Simulation summary

## Mg$_7$HgS$_2$Te$_6$ [Pm]
LDA results
remark: doubtful: it includes the strain energy of another functional's geometry
formation energy: -0.9 eV per atom

## SnGeSb4Te8 [C2/m], sheet, 1 layer
r²SCAN+rVV10 results
formation energy: -0.1 eV per atom

## Ta$_2$InSe$_2$S$_2$ [Imm2]
HSE06 results
remark: doubtful: it includes the strain energy of another functional's geometry
formation energy: -1.0 eV per atom

## PbCd3Se3S [Cm]
PBEsol results
formation energy: -0.5 eV per atom

## HgZn$_4$SeTe$_4$ [R3m]
PBEsol results
formation energy: -0.4 eV per atom

## ZrV$_6$Fe$_2$ [C2/m]
HSE06 results
remark: doubtful: it includes the strain energy of another functional's geometry
formation energy: 0.2 eV per atom

## Co$_2$Zr$_3$Si$_4$ [C2/m]
r²SCAN+rVV10 results
formation energy: -0.8 eV per atom

## spinel CdAl2O4 [Fd-3m]
SCAN results
formation energy: -2.8 eV per atom
experimental value: formation enthalpy -2.838 eV/atom (298 K, Kubaschewski's thermochemical tables)